DFT results

Mg2Pt4B in Cmmm, -1% (001) biaxial strain / GGA-PBEsol / average volume per atom: 14.6 A^3/atom
CoPt6In in P4/mmm, -0.5% (001) biaxial strain / GGA-PBEsol (remark: not the ground state) / average volume per atom: 15.0 A^3/atom
Nb3Cr5 in Cmmm / GGA-PBEsol / average volume per atom: 13.6 A^3/atom
ZrGe in P6_3/mmc / r²SCAN / average volume per atom: 21.5 A^3/atom
Hf3WCo2Ge3 in Amm2 / r²SCAN / average volume per atom: 15.6 A^3/atom
W2Ru5 in R-3m, +1.2% (0001) biaxial strain / GGA-PBEsol / average volume per atom: 14.3 A^3/atom
SrAl2O4 in P2_1/m / SevenNet-l3i5+D3(BJ) (machine-learned potential) / average volume per atom: 11.2 A^3/atom; vs measured: SrAl2O4 (P21): volume = 13.71 Å³/atom (diffraction)
VNi in Pm-3m / r2SCAN+rVV10 / average volume per atom: 12.3 A^3/atom
AuZn5 in P-62m / PET-OMat-S (machine-learned potential) / average volume per atom: 15.3 A^3/atom
YAgSi in P-62m / MACE-MPA-0 (machine-learned potential) / average volume per atom: 20.2 A^3/atom
Ag2CdGeSe3Te in Cm, +0.5% [100] uniaxial strain / HSE06 / average volume per atom: 28.0 A^3/atom
HfZrTi2O8 in Cm, -1.6% (001) biaxial strain / r²SCAN / average volume per atom: 12.7 A^3/atom